r2SCAN+SOC run on WVN (P2/m) finished: volume = 11.2 Å³/atom
r²SCAN run on YKS2 (R-3m, rhombohedral) finished: volume = 25.9 Å³/atom [observed: volume 25.54 Å³/atom (293 K, diffraction)]
PBEsol run on NbNa7O6 (R3, rhombohedral) finished: volume = 13.0 Å³/atom
HISS run on HgMg3S2Te2 (Cm) finished: volume = 28.1 Å³/atom
LDA run on Sc3Cd3As3SeS2 (Cm, monoclinic) finished: volume = 26.1 Å³/atom
PBEsol run on SnCuHf (P63mc, hexagonal), -1% strain applied along the [1-100] axis finished: volume = 17.9 Å³/atom
PBEsol run on Pt4Ru2Sc3Zr3 (I4/mmm, tetragonal) finished: volume = 17.3 Å³/atom
PBEsol run on ordered Mg0.5Zn0.5O (C2/m, monoclinic), -3% strain applied along the [010] axis finished: volume = 9.4 Å³/atom
vdW-DF3-opt2 run on niobium(IV) telluride (R3m, rhombohedral) finished: volume = 26.6 Å³/atom [observed: NbTe2 (C2/m): volume 26.20 Å³/atom (diffraction)]
SCAN run on Cr4N (Cmmm), at 7.5 GPa finished: volume = 10.0 Å³/atom
rigid-ion Morse (force field) run on Cu2SrO2 (I41/amd, tetragonal), -2% strain applied along the [001] axis (remark: doubtful: it relaxed to a cell whose proportions differ from the given one's by over 8%) finished: volume = 13.6 Å³/atom
r²SCAN run on Ca2MgO3 (Immm) finished: volume = 12.3 Å³/atom
HSE06 run on ordered Cd0.75Zn0.25Se (R3m, rhombohedral) finished: volume = 27.5 Å³/atom
PBEsol run on Al2NiAgTi2 (P-6m2, hexagonal) finished: volume = 14.8 Å³/atom
LDA run on NiCoRu2Y8 (P422, tetragonal) finished: volume = 22.2 Å³/atom
r²SCAN run on CdSr2TeO6 (Fm-3m, cubic) finished: volume = 13.9 Å³/atom